Experiment gives BN (F-43m) a volume of 5.91 Å³/atom (diffraction).
Q: What does hybrid DFT (HSE06) give for BN (space group No. 225)?
A: The volume is 5.2 Å³ per atom.

Task: estimate the DFT (PBEsol) result for Ti2Pb (space group Cmcm).
Answer: elastic Debye temperature 287.8 K

Task: estimate the DFT (r2SCAN) result for LiScAuIn (space group No. 216).
Answer: volume 18.0 Å³ per atom

Task: estimate the DFT-LDA result for MgZn7SSe7 (space group P3m1).
Answer: computed smallest direct gap 1.148 eV

Task: estimate the hybrid DFT (HSE06) result for ZrSn (space group P4/mmm) (remark: doubtful: it includes the strain energy of another functional's geometry).
Answer: formation energy -0.46 eV per atom

Task: estimate the DFT (PBEsol) result for Ca₄Si₂Se₇S (space group No. 6).
Answer: static dielectric constant 13.3

When GdFe2 (C15, Fd-3m) is measured, the saturation moment per atom is 1.12 μB.
Q: What does DFT (PBEsol) give for GdFe₂ (space group No. 216)?
A: The net magnetic moment is 1.01 μB per atom.

Q: What does hybrid DFT (HSE06) give for chalcopyrite CdSnAs₂ (space group No. 122) (+1.6% biaxial strain in the (110) plane)?
A: The volume is 28.9 Å³ per atom.

Task: estimate the hybrid DFT (HSE06) result for MgCd₇SSe₇ (space group No. 156) (-1.5% biaxial strain in the (0001) plane).
Answer: computed smallest direct gap 1.648 eV, energy relative to the unstrained cell 3.463 meV/atom and mean in-plane stress, positive in tension -1.324 GPa

Task: estimate the PET-OMat-S (machine-learned potential) result for PdAuPtSn₂ (space group No. 156).
Answer: formation energy -0.37 eV per atom

Task: estimate the HSE06+D3(BJ) result for Zr₃SSe₃Te₂ (space group No. 156).
Answer: volume 24.7 Å³ per atom

Q: What does HISS give for LaAuAs (space group No. 194)?
A: The elastic constant C33 is 124.2 GPa, the elastic constant C44 is 51.25 GPa, the Poisson's ratio (Hill average) is 0.267, the longitudinal speed of sound in a polycrystal is 4.130 km/s, the transverse speed of sound in a polycrystal is 2.329 km/s and the elastic Debye temperature is 268.5 K.